Calculated properties

When BiP₃O₄F₄ in P1 is calculated with r²SCAN+D3(BJ) (remark: doubtful), the hole mass (harmonic mean over directions) is 1.905 m_e.
When YAlWS₆ in P312 is calculated with HISS+SOC, the theoretical smallest direct gap is 0.747 eV.
When HfTi₃CN₃ in Pm-3m is calculated with PET-OMAD-S (machine-learned potential), the lowest optical phonon at the zone centre (negative if imaginary) is 193.5 cm⁻¹.
When TaNb₂Cr₂Mo in Cmmm (biaxial ε∥ = +1.2%, (010) plane) is calculated with PBEsol (remark: without LO-TO splitting), the top optical phonon is 253 cm⁻¹.
When In₂AlGa₃As₆ in P1 is calculated with HSE06, the theoretical smallest direct gap is 1.166 eV.
We ran PBEsol on cubic MgZrF₆ and found that its lowest optical phonon at the zone centre (negative if imaginary) is 30.03 cm⁻¹.
We ran HSE06 on CaBi₂O₆ in P-31m (biaxial ε∥ = -0.5%, (0001) plane) (remark: without LO-TO splitting) and found that its top optical phonon is 603 cm⁻¹.
We ran PBEsol on GaAl₂BSb₄ in R3m and found that its energy of formation is 0.13 eV per atom.
When H2As2ZrO6 in P-3m1 (on the lattice of H2P2ZrO6) is calculated with r²SCAN+D3(BJ), the lowest optical phonon at the zone centre (negative if imaginary) is -147.7 cm⁻¹.
When SnGe in Imm2 (under +3.38% shear between [010] and [100]) is calculated with WC, the theoretical band gap is 0.00 eV.
When KS₈ in I4/mmm is calculated with LDA, the energy of formation is -0.27 eV per atom.
We ran HSE06 on A15 Ta3Au in Pm-3n and found that its theoretical band gap is 0.00 eV. Measurements on it find a band gap of 0 eV (A15, a metal, no gap).
We ran HSE06 on Ag₇Sn in Fm-3m (biaxial ε∥ = +0.5%, (111) plane) (remark: without LO-TO splitting) and found that its top optical phonon is 157 cm⁻¹.
When Bi2O2Se in I4/mmm (-0.5% uniaxial strain along [100]) is calculated with r2SCAN (remark: without LO-TO splitting), the top optical phonon is 436 cm⁻¹.
We ran HSE06 on Sc₂MnRu₂Sn in P-3m1 and found that its volume is 16.9 Å³ per atom.
When Ti₂Co in I4/mmm is calculated with rev-vdW-DF2, the volume is 13.9 Å³ per atom. As measured, Ti2Co (Fd-3m) has a volume of 12.70 Å³/atom (diffraction).